First-principles data

[PBE+U] MnNa2RbO3 (space group Pnma): lattice parameter a = 6.638 Å, b = 6.482 Å, unit cell dimension c = 10.43 Å
[vdW-DF-C09] LiBiPb2O6 (space group R3), -0.5% biaxial strain in the (0001) plane: strain energy = 0.390 meV/atom, half-trace of the in-plane stress tensor (compression negative) = -0.875 GPa
[GGA-PBEsol] BaSrTi2O6 (BST50) (space group P4mm): lowest zone-centre optic mode frequency (negative when imaginary) = -97.64 1/cm, ⟨ε_∞⟩ = 6.332, directionally averaged long-wavelength refractive index = 2.516; vs experimental value: Ba0.5Sr0.5TiO3 (alloy, Pm-3m): electronic permittivity = 5.72 (298 K, square of refractive index, film deposited at 40% OMR, refractive index squared), refractive index = 2.37 (film, at 600 nm, 298 K)
[GGA-PBEsol] ZrHfBa2O6 (space group P4/mmm), -0.5% strain applied along the [110] axis: average transverse strain = 0.131 %
[GGA-PBEsol] WNb2CN2 (space group P3m1): formation energy = -0.92 eV/atom
[LDA] Sn3HfS2Se6 (space group P3m1), ε_biax = -0.8% in the (0001) plane: volume = 23.7 Å3/atom
[MACE-MPA-0 (machine-learned potential)] TaNb (space group Cmmm) (remark: without LO-TO splitting): maximum zone-center phonon frequency (no LO-TO splitting) = 148 1/cm
[GGA-PBE] MnEuO2 (space group R-3m) (remark: not the ground state): lattice parameter a = 3.422 Å, unit cell dimension c = 16.06 Å, ρ = 7.309 g/cm³, mean nearest-neighbour distance = 2.351 Å, minimum first-shell distance around O = 2.313 Å, d_max from O to its first coordination shell = 2.464 Å
[GGA-PBE] BiCa2 (space group I4/mmm): volume = 33.6 Å3/atom; vs experimental value: volume = 30.71 Å³/atom (diffraction)
[GGA-PBE] BiGaCu6 (space group P-6m2), ε_biax = -0.5% in the (0001) plane: strain perpendicular to the (0001) plane = 0.600 %
[GGA-PBE] Li3AsO4 (space group Pmn21), +1.5% biaxial strain in the (001) plane, other dimensions held: CBM effective mass = 0.60 m_0
[optB88-vdW] rock-salt hafnium monocarbide (space group Fm-3m), ε_biax = -0.5% in the (110) plane: volume = 12.5 Å3/atom
[GGA-PBEsol] L12 NiAu3 (space group Pm-3m), -1.5% uniaxial strain along [110]: volume = 15.6 Å3/atom
[PBE+SOC] CuBa (space group Pm-3m): formation energy = 0.06 eV/atom
[WC] Ga5YN6 (space group P-3m1): theoretical direct band gap = 0.814 eV
[GGA-PBEsol] Cs2SiP2 (space group Ibam), -1.5% strain applied along the [010] axis: directionally averaged hole effective mass (harmonic mean) = 0.701 m_0, strain energy = 0.743 meV/atom, applied uniaxial stress (σ > 0 for tension) = -0.497 GPa